Computed values

Compound & Space group & Theory & Result & measured \\
\hline
CaCN$_2$ & R$\bar{3}$m & HSE06 & static dielectric constant ε$_0$ 7.7 & - \\
ZrSiSe & P4/nmm & PBEsol & room-temperature resistivity 19.9 uOhm cm & - \\
C54 TiGe$_2$ & Fddd & r2SCAN & cell volume per atom 15.8 Å³ per atom & volume = 15.97 Å³/atom (diffraction) \\
KNaSn$_2$O$_3$ & R32 & r2SCAN & formation enthalpy -1.57 eV/atom & - \\